Calculated properties

compound; space group; system; functional; remark; result; experimental value
ZnMg5O6; C2/m, #12; +1.5% [001]/[010] shear strain; PBEsol; -; effective mass of electrons 0.33 m₀; -
Cu2CsBr3; Cmcm, #63; [010] axis strained uniaxially by -0.5%; r2SCAN; -; effective mass of electrons 0.35 m₀; -
Li3Te4TaO12; P1, #1; biaxial ε∥ = -0.75%, (001) plane; PBE; -; effective mass of electrons 1.45 m₀; -
Sc2PbS4; Pnma; +2.4% biaxial strain in the (001) plane; PET-MAD-S 1.6 (machine-learned potential); -; volume 22.4 Å3/atom; unstrained Sc2PbS4 (Pnma): volume 21.40 Å³/atom (diffraction)
LuTe; P-6m2, #187; -; PET-OMat-S (machine-learned potential); -; ΔEf -1.12 eV per atom; -
TiPbCSe; R3m, #160; -; rev-vdW-DF2; -; harmonic mean of the directional hole effective masses 1.337 m₀; -
Na2TaNbO6; C2; -; PBEsol; -; ΔEf -2.61 eV per atom; -
CoRh; Imma, #74; -; RPBE; -; net magnetization 1.14 μB/atom; -
TiO2; P3_121, #152; biaxial ε∥ = +1.2%, (0001) plane; PBEsol; -; (0001) out-of-plane strain -1.578 %; -
Cd2ZnCl6; C2/m; on the lattice of Mg2ZnCl6; PBE+D3(BJ); -; "mean nearest-neighbour distance 2.488 Å; ⟨d⟩ from the Cd site to its 6 NNs 2.604 Å"; -
PbGe2C; R3m; -; PET-MAD-S 1.6 (machine-learned potential); -; volume 21.0 Å3/atom; -
InSbOF5; C2/m, #12; -; PBEsol; -; ΔEf -2.13 eV per atom; -
AlSc2YN4; I4/mmm, #139; -; PBEsol; doubtful: the gap is so narrow that the bands may be inverted; harmonic mean of the directional hole effective masses 0.375 m₀; -
SnWTe4; P3m1, #156; -; rVV10; -; D(E) averaged from about 0.2 eV below to about 0.2 eV above EF 0.685 states/eV per atom; -
α-Nb2C; Pnma, #62; +1.6% axial strain along [010] at fixed cross-section; PBEsol; -; "D(E) averaged from about 0.4 eV below to about 0.4 eV above EF 0.479 states/eV per atom; strain energy 4.255 meV/atom; axial stress under uniaxial loading (tensile positive) 6.570 GPa"; -
Pb2SiC; Pmm2; -; PET-MAD-S 1.6 (machine-learned potential); -; ΔEf 0.44 eV per atom; -
NbBiC2; R3m, #160; -; PBE+D3(BJ); -; harmonic mean of the directional hole effective masses 0.590 m₀; -
Cd4AsPCl2; Pm; Pm order with 62% unlike pairs; rev-vdW-DF2; -; volume 27.4 Å3/atom; -
NiPdCoFe; Pmmm, #47; -; PBEsol; -; d_max from Ni to its first coordination shell 2.571 Å; -
Ir3CoHf4Sb4; P-43m, #215; -; PBEsol; -; "crystallographic density Dx 12.79 g/cc; mean nearest-neighbour distance 2.648 Å; unit-cell parameter a 6.201 Å; ⟨d⟩ from the Hf site to its 10 NNs 2.935 Å"; -
BAl3P2As2; P3m1, #156; -; r2SCAN+D3(BJ); -; "harmonic mean of the directional hole effective masses 0.310 m₀; Hill shear modulus 53.31 GPa; Hill-averaged Young's modulus 134.4 GPa; elastic stiffness constant C11 164.4 GPa; elastic stiffness constant C12 56.22 GPa"; -
MoWTa2C4; Amm2, #38; biaxial ε∥ = -3%, (010) plane; PET-OMat-S (machine-learned potential); -; volume 10.5 Å3/atom; -
Mo3Se5Te; -; two-dimensional crystal; PBEsol; -; harmonic mean of the directional hole effective masses 0.685 m₀; -
SnAl2BaO6; R32, #155; -; HSE06@PBE; -; theoretical band gap 1.71 eV; -